DFT results

RbKBa5Nb8O26 (space group No. 123), compare: mixture by RPBE → RPBE equilibrium volume 16.77 Å³ per atom, RPBE formation energy -2.622 eV/atom
CsV3O6 (space group No. 11) by DFT (r2SCAN) (remark: the magnetic order is undecided) → magnetic moment per atom 0.40 Bohr magnetons per atom
(0 0 1)-oriented MgGaAlO4 surface (space group No. 74) by DFT (r2SCAN) → surface energy 1.42 J m-2
NbFeSi2 (space group Pbam) by DFT (r2SCAN) → calculated density 6.49 g/cm3, E_hull (compound itself excluded from the hull) 31 meV/atom, cohesive energy 5.59 eV/atom, density of states at the Fermi level 0.50 per eV per atom
Ba2NiGe2 (space group Pbcm) by DFT (r2SCAN) → volume 29.8 Å³ per atom
Pt7Al (space group No. 225) by DFT (r2SCAN) → elastic shear modulus 67 GPa, Young's modulus 185 GPa
SrLa23V7O44(CO4) (space group No. 6) by hybrid DFT (HSE06) → volume 15.8 Å³ per atom
HfTaOsSn (space group No. 129) by DFT (r2SCAN) → volume 19.5 Å³ per atom
Cs2MgO2 (space group No. 72) by DFT (r2SCAN) → incompressibility 28 GPa
LaSbO3 (space group No. 62) by PBE0 → magnetic moment per atom 0.00 Bohr magnetons per atom
K3IrSn12 (space group No. 202) by r²SCAN+rVV10 → volume 34.5 Å³ per atom
Mn9Cu2Al5 (space group No. 123) by DFT (r2SCAN) (remark: the magnetic order is undecided) → maximum local magnetic moment 3.74 μB, saturation magnetic polarisation Js 0.00 T, magnitude of the spin polarisation P at the Fermi energy 0.00 %
MnFeRh2 (space group No. 225) by DFT (r2SCAN) → heat of formation -0.36 eV/atom
(01-12)-oriented TiVO3 surface (space group No. 148) by DFT (r2SCAN) → VBM depth below vacuum 3.59 eV
indium sulfide (space group No. 206) by r²SCAN+rVV10 → volume 22.8 Å³ per atom; vs measured: In2S3 (R-3c): volume = 21.83 Å³/atom (diffraction)
Li2Be2O3 (space group Cmc21) by hybrid DFT (HSE06) → calculated Eg 8.13 eV